crystal & space group & system & theory & compression modulus [GPa] & expt. \\
\hline
epsilon-FeSi & - & - & PBE0 & 157 & bulk modulus = 168 GPa (B20 cubic, 300 K, high-pressure powder XRD) \\
wolframite-type MnO4W & - & - & vdW-DF-cx & 132 & bulk modulus = 131 GPa (single crystal, high-pressure single-crystal diffraction of Macavei and Schulz) \\
Mg10Si3O14(OH)4 & Pnn2 & - & GGA-PBEsol & 144 & Mg10Si3O14(OH)4 (superhydrous phase B, Pnnm): bulk modulus = 132.2 GPa (300 K, Birch-Murnaghan fit, pressure derivative fixed at 5.8, in situ X-ray diffraction) \\
fcc Ca & - & on the r2SCAN structure & RPA & 19 & bulk modulus = 17.2 GPa \\
ZrW$_{2}$O$_{8}$ & P2$_{1}$3 & - & BEEF-vdW & 84 & bulk modulus = 72.5 GPa (cubic) \\
wolframite-type MgWO4 & P2/c & - & revPBE, under hydrostatic pressure & 119 & bulk modulus = 160 GPa (wolframite, powder, high-pressure x-ray diffraction) \\
orthorhombic perovskite SmScO$_{3}$ & - & - & rVV10 & 165 & - \\
Be & P6$_{3}$/mmc & - & PET-OMAD, Reuss's bound at 300 K, on a structure that the potential relaxed and DFT didn't & 103 & bulk modulus = 112 GPa (hcp, single crystal, ultrasonic) \\
Mo & - & - & r²SCAN+D3 & 282 & bulk modulus = 260 GPa (bcc, 293 K, adiabatic) \\
La$_{2}$Zr$_{2}$O$_{7}$ & Fd-3m & - & optB86b-vdW & 165 & bulk modulus = 171 GPa (pyrochlore, 298 K, value for fully dense material, ultrasonic pulse-echo) \\
layered CoLiO2 & No. 166 & - & vdW-DF3-opt2, Reuss's bound, as under hydrostatic pressure & 150 & bulk modulus = 149.2 GPa \\
B20 CoSi & P213 & - & r²SCAN & 247 & bulk modulus = 207 GPa \\